Calculated properties

## MnHg<sub>2</sub>Te<sub>3</sub> [Cm], shear strain of +1.5% between the [010] and [001] directions
optB86b-vdW+U results
net moment: 0.00 μB/atom

## MnZnSe<sub>2</sub> [P3m1]
AM05 results
net moment: 1.25 μB/atom

## KMnI3 [P63/mmc]
TPSS results
net moment: 0.00 μB/atom

## EuGe<sub>6</sub>C<sub>8</sub> [Imm2]
PBE+U results
net moment: 0.46 μB/atom

## EuFe3Al9 [C2/m]
PBE+U results
net moment: 0.28 μB/atom

## PdNi [R-3m], biaxially strained by +2% in the (0001) plane, cell otherwise fixed
r2SCAN meta-GGA results
net moment: 0.59 μB/atom

## SmKO<sub>2</sub> [P6<sub>3</sub>/mmc]
GGA-PBEsol results
net moment: 1.24 μB/atom

## TlMnF<sub>3</sub> [Pm-3m], +2.25% [001] uniaxial strain, lateral dimensions fixed
TPSS results
net moment: 0.00 μB/atom

## MnSSe [P2/m]
DFT-LDA results
net moment: 0.87 μB/atom

## FeCo2MnNi4 [P-4m2]
GGA-PBE results
net moment: 1.40 μB/atom

## Bi<sub>2</sub>AlFeO<sub>6</sub> [R3], uniaxial strain ∥ [0001]: -1.5%
mBJ results
remark: not the ground state
net moment: 0.50 μB/atom

## Na<sub>2</sub>CoSnO<sub>4</sub> [C2/m]
GGA-PBE results
net moment: 0.38 μB/atom

## Cr2Al5Sn [C2/m]
GGA-PBE results
net moment: 0.03 μB/atom

## Ti3Ag [Pm-3m], -1% biaxial strain in the (001) plane
GGA-PBEsol results
remark: doubtful: differences from other cells or methods may come from unequal k-meshes, smearings or other settings
net moment: 0.00 μB/atom

## rutile MoO<sub>2</sub>
rev-vdW-DF2 results
net moment: 0.63 μB/atom

## Re<sub>2</sub>S<sub>4</sub>Cl<sub>5</sub> [P1]
r2SCAN+rVV10 results
net moment: 0.09 μB/atom

## Mn3InC [Pm-3m], on the lattice of Ti3InC
revPBE results
net moment: 1.97 μB/atom

## MnFe<sub>2</sub>Sn [P4/mmm], cell parameters taken from MnFe<sub>2</sub>Al
GGA-PBEsol results
net moment: 0.22 μB/atom
measured: unstrained MnFe2Sn (P63/mmc): saturation moment per atom = 1.468 μB (polycrystal, 10 K)

## EuCo12C6 [R-3m]
PBE+U results
net moment: 0.13 μB/atom

## B2 FeAl, under 5 GPa pressure
DFT-LDA results
net moment: 0.34 μB/atom

## Fe3CoPd3 [Imm2], on the lattice of Fe3CoNi3
DFT-LDA results
net moment: 1.17 μB/atom

## NiHgF3 [Pm-3m]
AM05+U results
net moment: 0.41 μB/atom

## Tl<sub>2</sub>Ti<sub>3</sub>VO<sub>9</sub> [C2/m]
r2SCAN meta-GGA results
net moment: 0.07 μB/atom

## Sr<sub>4</sub>V<sub>2</sub>BiO<sub>9</sub> [Cm]
PBE+U results
net moment: 0.16 μB/atom

## VHfTaS<sub>6</sub> [P3m1], uniaxial strain ∥ [1-100]: +2%
GGA-PBE results
net moment: 0.12 μB/atom

## Sr<sub>2</sub>InMnO<sub>5</sub>F [Pmmm]
GGA-PBEsol results
remark: not the ground state
net moment: 0.30 μB/atom

## MnAl<sub>2</sub>O<sub>4</sub> spinel
GGA-PBEsol results
remark: not the ground state
net moment: 0.71 μB/atom

## K2Fe3O4 [C2/c]
r2SCAN meta-GGA results
net moment: 0.00 μB/atom

## Fe<sub>5</sub>Co<sub>6</sub>Pt [Pmmm]
DFT-LDA results
net moment: 1.89 μB/atom

## fcc Ni
r2SCAN meta-GGA results
net moment: 0.74 μB/atom
measured: saturation moment per atom = 0.62 μB (experimental value quoted from the CRC Handbook)

## CoPdSi [P-62m], spins antiparallel between neighbouring (0001) planes
GGA-PBEsol results
net moment: 0.00 μB/atom

## IrCo<sub>3</sub> [Cmmm], +1.5% biaxial strain parallel to (001)
GGA-PBEsol results
net moment: 1.26 μB/atom